{"formula": "BaFeVF₇ (barium iron vanadium fluoride)", "sg": "No. 5", "xc": "r2SCAN", "largest spin moment on one atom [μB]": 3.780}
{"formula": "Hf₃Nb₂Cr₃N₈ (hafnium niobium chromium nitride)", "sg": "No. 6", "xc": "HSEsol", "largest spin moment on one atom [μB]": 2.328}
{"formula": "MnC₂O₆", "sg": "No. 14", "case": "moments aligned ferromagnetically", "xc": "revTPSS", "largest spin moment on one atom [μB]": 2.860}
{"formula": "Na₄CuO₃ (sodium copper oxide)", "sg": "No. 9", "xc": "r2SCAN+D3(BJ)", "largest spin moment on one atom [μB]": 0.518}
{"formula": "CaFe₂GeO₆", "sg": "No. 5", "xc": "r2SCAN", "largest spin moment on one atom [μB]": 4.120}
{"formula": "CoZnO₂ (cobalt zinc oxide)", "sg": "No. 8", "case": "(001) plane strained biaxially by -1%", "xc": "PBEsol", "largest spin moment on one atom [μB]": 2.499, "energy relative to the unstrained cell [meV/atom]": 0.843, "mean in-plane stress, positive in tension [GPa]": -1.249}
{"formula": "MnZnSb₂O₇", "sg": "No. 5", "case": "+0.8% axial strain in the [010] direction", "xc": "LDA", "largest spin moment on one atom [μB]": 4.654, "energy relative to the unstrained cell [meV/atom]": 0.080, "uniaxial stress, positive in tension [GPa]": 0.268}
{"formula": "MnS", "sg": "Cmc21", "case": "on the lattice of MnSe", "xc": "PBEsol", "largest spin moment on one atom [μB]": 4.080, "lab value": "unstrained MnS (α, Fm-3m): ordered moment = 5 μB (for Mn, 4.2 K)"}
{"formula": "Ti13Ta9Ni8", "sg": "R3m", "xc": "PBE", "largest spin moment on one atom [μB]": 0.000}
{"formula": "CaFe2Ge2O8", "sg": "P-3", "xc": "r2SCAN", "largest spin moment on one atom [μB]": 4.040}
{"formula": "Mg₁₈FeCo₄Ni₃ intermetallic", "sg": "No. 8", "xc": "PBE", "largest spin moment on one atom [μB]": 2.420}
{"formula": "VAsCl", "sg": "No. 38", "case": "(100) plane strained biaxially by -3%", "xc": "rVV10", "remark": "doubtful", "largest spin moment on one atom [μB]": 0.440}
{"formula": "MnNBr", "sg": "No. 187", "xc": "rVV10", "remark": "not the ground state", "largest spin moment on one atom [μB]": 4.295}
{"formula": "AlBiFe₂O₆ (aluminum bismuth iron oxide)", "sg": "No. 146", "xc": "revTPSS", "largest spin moment on one atom [μB]": 3.800}
{"formula": "ScAu₂FeO₄ (scandium gold iron oxide)", "sg": "No. 12", "xc": "vdW-DF-cx", "largest spin moment on one atom [μB]": 3.841}
{"formula": "Cr₂SbO₆", "sg": "No. 136", "xc": "r2SCAN", "largest spin moment on one atom [μB]": 2.570}
{"formula": "RbVF3", "sg": "Pm-3m", "xc": "r2SCAN", "largest spin moment on one atom [μB]": 2.691}
{"formula": "grattarolaite (Fe₃PO₇)", "case": "(0001) plane strained biaxially by -0.75%", "xc": "HSEsol", "remark": "not the ground state", "largest spin moment on one atom [μB]": 3.945, "lab value": "unstrained Fe3PO7 (rhombohedral, R3m): ordered moment = 4.14 μB (for Fe, neutron powder diffraction)"}
{"formula": "CsRbMnCl4", "sg": "I4mm", "case": "spins alternating (101) planes", "xc": "PBE", "largest spin moment on one atom [μB]": 4.428, "energy relative to the ferromagnetic start [meV per Mn atom]": -35.95}
{"formula": "IrRuCl₆ (iridium ruthenium chloride)", "case": "atomically thin sheet, -1% uniaxial strain along the shortest lattice vector", "xc": "HSE06", "largest spin moment on one atom [μB]": 0.882}
{"formula": "ReAg₂Cl₆ (rhenium silver chloride)", "sg": "No. 148", "case": "(0001) plane strained biaxially by -1.6%", "xc": "rev-vdW-DF2", "largest spin moment on one atom [μB]": 2.251, "energy relative to the unstrained cell [meV/atom]": 2.100, "mean in-plane stress, positive in tension [GPa]": -0.779}
{"formula": "CsKCoF5", "sg": "Cmcm", "xc": "r2SCAN", "largest spin moment on one atom [μB]": 3.160}
{"formula": "CoAsP₃", "sg": "No. 15", "xc": "PBE", "largest spin moment on one atom [μB]": 0.000}
{"formula": "cobalt indate", "sg": "No. 227", "xc": "r2SCAN", "largest spin moment on one atom [μB]": 2.680}